Q: What does PET-MAD-S 1.6 (machine-learned potential) give for Na2ClF (P4/mmm)?
A: The bulk modulus is 34 GPa.

Q: What does PET-OMat-S (machine-learned potential) give for CoRhRu (Imm2)?
A: The bulk modulus is 208 GPa.

Task: estimate the r2SCAN meta-GGA result for Sn3GeO8 (Cmmm).
Answer: bulk modulus 226 GPa

Q: What does DFT (PBE) give for Ag (Fm-3m)?
A: The bulk modulus is 90 GPa.
When Ag (Fm-3m) is measured, the bulk modulus is 102 GPa (fcc, 298 K, from elastic constants).

Q: What does DFT-LDA give for TaC (P-62m) (in the TaN lattice)?
A: The bulk modulus is 365 GPa.
In experiments on unstrained TaC (rock salt, Fm-3m), the bulk modulus is 283 GPa (single crystal, from measured single-crystal elastic constants).

Q: What does PET-OMat-S (machine-learned potential) give for VTiTa2Ge4 (P2/m)?
A: The bulk modulus is 142 GPa.

Task: estimate the EAM (force field) result for Cu2AgCo (C2/m).
Answer: bulk modulus 125 GPa

Task: estimate the DFT-LDA result for Sn5Si3 (P-43m) (on the lattice of Sn5Ge3).
Answer: bulk modulus 48 GPa

Task: estimate the SevenNet-0 (machine-learned potential) result for NbN (I41md).
Answer: bulk modulus 310 GPa
Experimentally, NbN (hexagonal epsilon-NbN, P63/mmc) has a bulk modulus of 373.3 GPa (ceramic, 300 K, ultrasonic interferometry).

Q: What does MACE-MPA-0+D3(BJ) (machine-learned potential) give for MoSeTe (P63mc)?
A: The bulk modulus is 49 GPa.

Q: What does SevenNet-l3i5 (machine-learned potential) give for AlGa2ScO6 (R3)?
A: The bulk modulus is 191 GPa.

Q: What does DFT (PBE) give for Ge-I?
A: The bulk modulus is 61 GPa.
In the lab, it shows a bulk modulus of 77.2 GPa.

Q: What does PET-OMat-S (machine-learned potential) give for CuRh (P-6m2)?
A: The bulk modulus is 185 GPa.

Task: estimate the MACE-MPA-0 (machine-learned potential) result for Al3GaIn2Sb6 (Cm).
Answer: bulk modulus 47 GPa

Q: What does PET-OMat-S (machine-learned potential) give for SnSi4C5 (R3m)?
A: The bulk modulus is 178 GPa.

Q: What does DFT (PBE) give for GaP (F-43m) (in the GaAs lattice)?
A: The bulk modulus is 41 GPa.
Experiment gives unstrained GaP (zinc blende, F-43m) a bulk modulus of 87.5 GPa (single crystal, single-crystal XRD in diamond anvil cell).

Task: estimate the MACE-MPA-0 (machine-learned potential) result for B1 HfC.
Answer: bulk modulus 288 GPa
Experimentally, HfC (Fm-3m) has a bulk modulus of 241 GPa (298 K).

Q: What does r2SCAN meta-GGA give for Al7Zn (P4/mmm)?
A: The bulk modulus is 92 GPa.

Q: What does PET-OMat-S (machine-learned potential) give for Ge2SnN4 (Pm)?
A: The bulk modulus is 106 GPa.

Task: estimate the RPBE result for ZrN (Fm-3m) (in the TiN lattice).
Answer: bulk modulus 584 GPa
In the lab, unstrained ZrN (cubic rocksalt, Fm-3m) shows a bulk modulus of 249 GPa.

Task: estimate the MACE-MPA-0 (machine-learned potential) result for Co8Ta3Al (P3m1).
Answer: bulk modulus 213 GPa

Q: What does MACE-MPA-0 (machine-learned potential) give for In3B2PSb4 (R3m)?
A: The bulk modulus is 47 GPa.

Task: estimate the PET-OMat-S (machine-learned potential) result for KRbInLiCl6 (F-43m).
Answer: bulk modulus 22 GPa

Q: What does DFT (PBE) give for GaIn3Sb4 (P-43m)?
A: The bulk modulus is 38 GPa.